DFT results

compound & symmetry & expt. & theory & volume [Å³ per atom] \\
\hline
Zn$_4$FeSe$_5$ & #8 & - & r2SCAN meta-GGA & 22.8 \\
Dy$_5$NiPb$_3$ & #193 & - & r2SCAN meta-GGA & 26.7 \\
VPd5Ag2 & I4/mmm & - & r2SCAN meta-GGA & 15.3 \\
ScAg$_2$Al & #225 & volume = 17.68 Å³/atom (diffraction) & r2SCAN meta-GGA & 17.6 \\
Hf4ZnInN2 & P-6m2 & - & r2SCAN meta-GGA & 16.1 \\
Sc5Ag3 & P4/mmm & - & r2SCAN meta-GGA & 21.2 \\
KBi$_2$Cl$_8$ & #65 & - & r2SCAN+rVV10 & 27.5 \\
Li$_2$AuSn$_2$ & #141 & - & r2SCAN meta-GGA & 20.7 \\
Rb$_2$CuVCl$_6$ & #164 & - & r2SCAN+U+rVV10 & 24.3 \\
Cr$_5$Pt$_3$ & #65 & - & r2SCAN meta-GGA & 14.3 \\
La$_4$Sb$_2$AsN$_2$ & #12 & - & r2SCAN+rVV10 & 30.1 \\
CaPdPtGa2 & P4/nmm & - & r2SCAN meta-GGA & 18.7 \\
LaCeGe$_4$ & #119 & - & r2SCAN meta-GGA & 23.7 \\
LaCuAl$_4$Ge$_2$ & #166 & - & r2SCAN meta-GGA & 19.8 \\
Mg$_2$GeTe$_4$ & #62 & - & r2SCAN+rVV10 & 30.3 \\
manganese(II) selenite (MnSeO$_3$) & #14 & volume = 14.76 Å³/atom (293 K, diffraction) & r2SCAN+U & 15.0 \\
Er(SO4)(OH) & P21/c & volume = 10.92 Å³/atom (90 K, diffraction) & r2SCAN meta-GGA & 10.8 \\
Ba$_4$PbF$_{10}$ & #139 & - & r2SCAN meta-GGA & 19.3 \\
Ce2Te4O11Cl2 & P-1 & volume = 18.24 Å³/atom (100 K, diffraction) & r2SCAN meta-GGA & 19.1 \\
WTcIr$_2$ & #63 & - & r2SCAN meta-GGA & 14.4 \\
Mg6NiCoO8 & P4/mmm & - & r2SCAN+U & 9.3 \\
Cu$_3$GeO$_4$ & #31 & - & r2SCAN+U & 11.6 \\
Au$_3$In$_2$Ga & #63 & - & r2SCAN meta-GGA & 20.8 \\
La$_8$P$_4$Se$_3$ & #12 & - & r2SCAN+rVV10 & 29.4 \\